Simulation summary

Measurements on SmKO2 (α-NaFeO2 type, R-3m) find a density of 5.45 g/cm³ (X-ray density). Within r2SCAN+rVV10, SmKO2 [I41/amd] is found to have a D_calc of 5.64 g cm⁻³ and a decomposition energy (negative if stable) of 150 meV/atom. Ni4Co3Fe [Amm2] was studied in phonons alone in PBEsol, with the spins held in order, at 300 K, where its electronic mean free path ℓ (300 K, phonon scattering only) equals 61.0 nm and its phonon contribution to the electrical resistivity at 300 K equals 2.46 uOhm cm. Mg2LiSbP [P3m1] was studied in r2SCAN meta-GGA, where its width of the transparency window above the lowest plasmon equals 0.00 eV, its spectral bandwidth of optical hyperbolicity equals 0.00 eV, its chroma C* equals 20, its L* colour parameter equals 46, its a* (+ red, − green) equals 12 and its CIELAB yellow-blue coordinate b* equals -16. Within r2SCAN meta-GGA, Mg3B5C [P-6m2] is found to have a highest zone-centre vibrational wavenumber excluding the longitudinal-optical (LO) shift of 817 1/cm. ZnTiMoO6 [R3] was studied in r2SCANh, where its computed lowest direct bandgap equals 4.02 eV, its computed band gap including spin-orbit coupling equals 3.91 eV, its D_calc equals 4.73 g cm⁻³ and its decomposition energy (negative if stable) equals 109 meV/atom. Ga4BeNiNa2As3 [R3m] was studied in r2SCAN meta-GGA, where its net magnetization equals 0.00 Bohr magnetons per atom. The (102) surface plane of IrOsRe6 [Pmm2] was studied in r2SCAN meta-GGA, where its surface energy γ equals 3.61 J m-2. The (122) surface plane of K3TeSe2Cl [Amm2] was studied in r2SCAN+rVV10, where its surface energy γ equals 0.31 J m-2. K2TaAsO6 [Fm-3m] was studied in r2SCAN meta-GGA, where its formation energy per atom equals -2.17 eV atom⁻¹. Within r2SCAN meta-GGA, La2Cu3Al5 [P4mm] is found to have a lowest principal resistivity ρ_min at 300 K (phonon scattering only) of 16.38 uOhm cm, an electrical resistivity anisotropy ratio (max/min) of 2.01, a r2SCAN electron-phonon resistivity at 77 K in the Ziman approximation of 3.06 uOhm cm, a phonon-limited temperature coefficient of resistivity α (r2SCAN, 300 K) of 0.367 % per K, a Drude relaxation time at 300 K (r2SCAN) of 12.6 fs and a Drude plasma frequency calculated with r2SCAN of 4.44 eV. KNaPtTe [Pmmn] was studied in r2SCAN meta-GGA, where its formation energy per atom equals -0.73 eV atom⁻¹. AlTi3N [Cmcm] was studied in r2SCAN meta-GGA, where its computed VBM–CBM gap equals 0.00 eV. Measurements on GeSe (Pnma) find a formation enthalpy of -50.3 kJ/mol (298.15 K). Within r2SCAN+D4, GeSe [R-3m] is found to have a formation energy per atom of -0.24 eV atom⁻¹. Within r2SCAN+rVV10, the (301) surface of CdSb2 [Pna21] (remark: may be polar) is found to have a surface energy γ of 0.48 J m-2. Within r2SCAN meta-GGA, SnGaNaO4 [Pnma] is found to have a shear modulus μ of 73 GPa and a Young's modulus of 187 GPa. GaHg3CuTe5 [C2221] (temperature: 300) was studied in r2SCAN+rVV10 (remark: without scattering by electrons), where its largest principal value of the r2SCAN BTE lattice thermal conductivity tensor at 300 K equals 0.83 W/m-K, its direction-averaged phonon thermal conductivity of the isotopically pure crystal at 300 K from the Boltzmann transport equation with r2SCAN equals 0.65 W/m-K, its lattice contribution to the thermal conductivity along a at 300 K (Boltzmann transport, r2SCAN functional) equals 0.73 W/m-K, its b-axis κ_l at T = 300 K obtained by solving the BTE with the r²SCAN functional equals 0.39 W/m-K and its κ_ph ∥ c (300 K, BTE, r2SCAN) equals 0.83 W/m-K. Within r2SCAN+rVV10, ZnY2S4 [Fd-3m] is found to have an atomic volume of 23.4 Å³ per atom. Within r2SCAN meta-GGA, Ti2Mg2XeF14 [P-1] is found to have a formation energy per atom of -3.26 eV atom⁻¹. HfSc2S5 [C2/m] was studied in HSE06 hybrid DFT, where its computed lowest direct bandgap equals 2.20 eV. Within DFT (PBEsol), Ti6AlMgN8 [Fm-3m] (wavelength: 633, thickness: 10) is found to have a redness minus yellowness (a* − b*) of 26. The (111) surface plane of Bi2Ba4S [Pbam] was studied in r2SCAN+rVV10, where its surface energy γ equals 0.48 J m-2. Within HSE06 hybrid DFT, Si2BP [I-42d] is found to have a computed VBM–CBM gap of 0.95 eV. Within r2SCAN meta-GGA, the (10-1) surface of NiV2O6 [C2/m] is found to have a surface energy γ of 0.60 J m-2. Within r2SCAN meta-GGA, C54 TiSi2 (spin-orbit: if heavy) is found to have a phonon-limited resistivity at 300 K along the most conductive direction (r2SCAN, with any spin-orbit correction) of 10.33 uOhm cm, a r2SCAN electrical resistivity anisotropy ratio (max/min, including any SOC correction) of 1.13, a phonon-limited resistivity at 77 K from the Ziman formula (r2SCAN, including any spin-orbit correction) of 0.73 uOhm cm, a d ln ρ_e-ph/dT at T = 300 K (r2SCAN, SOC-corrected where applicable) of 0.424 % per K, a τ_Drude (300 K, r2SCAN, SOC-corrected where applicable) of 15.5 fs and an unscreened plasma frequency (r2SCAN, spin-orbit corrected where applicable) of 5.32 eV. FeMg2SbO6 [R3] was studied in r2SCAN+U, where its D_calc equals 5.06 g cm⁻³ and its decomposition energy (negative if stable) equals 16 meV/atom. wolframite-type WMgO4 [P2/c] was studied in r2SCAN+U, where its optical dielectric constant equals 4.06, its lowest Γ-point optical vibrational wavenumber equals 101 1/cm, its max. Gamma-point phonon frequency (incl. LO/TO splitting) equals 924 1/cm, its frequency of the softest polar mode equals 200 1/cm and its static birefringence equals 0.99. Within HSE06 hybrid DFT, Mo2WO6 [P-31m] (carriers: both) (remark: without spin-orbit coupling) is found to have a smallest vertical energy difference, up to 5 eV, between the electron band and the next band near the conduction band edge in HSE06 of 0.00 eV, a hole mass m_h along the lowest-mass direction with the HSE06 hybrid functional of 1.20 m₀, a HSE06 hole effective mass along the heaviest direction of 3.20 m₀, an assured m*_DOS,h (HSE06) of 2.42 m₀, a HSE06 hole complexity factor of 1.3 and an assured hole Fermi surface complexity factor (HSE06) of 1.3. Within r2SCAN meta-GGA, Hf3LiN4 [I4/mmm] is found to have a reflectance difference between polarizations at 633 nm of 13 points, an average interband ε_2 from 800 to 2500 nm of 4.7, a mean absorption cross section per unit volume of a small sphere in water at wavelengths from 700 to 1350 nm of 29.6 μm² per μm³ and a mean absorption cross section per unit volume of a small sphere in water at wavelengths from 400 to 700 nm of 9.0 μm² per μm³. The (221) surface plane of Fe3Si [Pm-3n] was studied in r2SCAN meta-GGA, where its surface energy γ equals 2.27 J m-2. AlMg2Li5P4 [I-42m] was studied in r2SCAN, of the electrons alone, at long wavelengths, where its refractive index anisotropy (Δn) equals 0.031 and its optical refractive index equals 2.520. WHf6O6N6 [R-3] was studied in r2SCAN meta-GGA, where its D_calc equals 10.76 g cm⁻³, its decomposition energy (negative if stable) equals 73 meV/atom and its cohesion energy equals 7.36 eV atom⁻¹. In the lab, Ir3ThB2 (P6/mmm) shows a volume of 13.84 Å³/atom (diffraction). Within r2SCAN meta-GGA, Ir3ThB2 [P6/mmm] is found to have an atomic volume of 13.9 Å³ per atom.